Computed values

optB88-vdW predicts that C15 ScAl2 (Fd-3m) has a formation energy from the elements of -0.51 eV atom⁻¹. As measured, it has a formation enthalpy of -141.6 kJ/mol (reaction calorimetry). rev-vdW-DF2 predicts that BaCuTeF (P4/nmm) has a formation energy from the elements of -2.01 eV atom⁻¹. PBEsol gives rock-salt TaC (Fm-3m) a formation energy from the elements of -0.68 eV atom⁻¹. Experimentally, it has a formation enthalpy of -34.3 kcal/mol (298 K). r²SCAN+D4 gives wurtzite ZnO (P63mc) a formation energy from the elements of -1.67 eV atom⁻¹. Experimentally, it has a formation enthalpy of -350 kJ/mol (wurtzite, 300 K). PBE predicts that Ag8SnSe6 (Pmn21) (remark: it relaxed far from the starting structure) has a formation energy from the elements of -0.15 eV atom⁻¹. When Ag8SnSe6 (Pmn21) is measured, the formation enthalpy is -320.4 kJ/mol (EMF with Ag4RbI5 solid electrolyte). RPA predicts that TiBr2 (P-3m1) (on the r2SCAN+U+rVV10 structure) (remark: from hcp Ti) has a formation energy from the elements of -1.28 eV atom⁻¹. In the lab, it shows a formation enthalpy of -402 kJ/mol, or -1.389 eV/atom (298.15 K). vdW-DF-cx predicts that chalcopyrite CuAlTe2 has a formation energy from the elements of -0.28 eV atom⁻¹. HSE06, corrected for spin-orbit coupling gives marcasite-type OsP2 a formation energy from the elements of -0.68 eV atom⁻¹. Experiment gives it a formation enthalpy of -31.5 kcal/mol (298 K). PBEsol predicts that zirconium boride (ZrB12) (Fm-3m) has a formation energy from the elements of -0.23 eV atom⁻¹. rVV10 gives Na3Sn2ClF6 (R-3c) a formation energy from the elements of -2.52 eV atom⁻¹. rVV10 predicts that holmium manganese oxide (HoMnO3) (P63cm) has a formation energy from the elements of -2.88 eV atom⁻¹. rVV10 predicts that Ni3V2O8 (Cmce) has a formation energy from the elements of -1.80 eV atom⁻¹.